CsAs4F13 (I-4): calculated and measured properties

### Lattice constant c
| source | value | notes |
|---|---|---|
| PBEsol | 6.692 Å | calculated |
| measured | 6.726 Å | 200 K, diffraction |

### Volume
| source | value | notes |
|---|---|---|
| SevenNet-0 (machine-learned potential) | 18.18 Å³/atom | calculated |
| r2SCAN | 16.95 Å³/atom | calculated |
| PBE+D3(BJ) | 17.13 Å³/atom | calculated |
| PBE | 19.03 Å³/atom | calculated |
| measured | 17.10 Å³/atom | 200 K, diffraction |

### Lattice constant a
| source | value | notes |
|---|---|---|
| PBEsol | 9.571 Å | calculated |
| measured | 9.568 Å | 200 K, diffraction |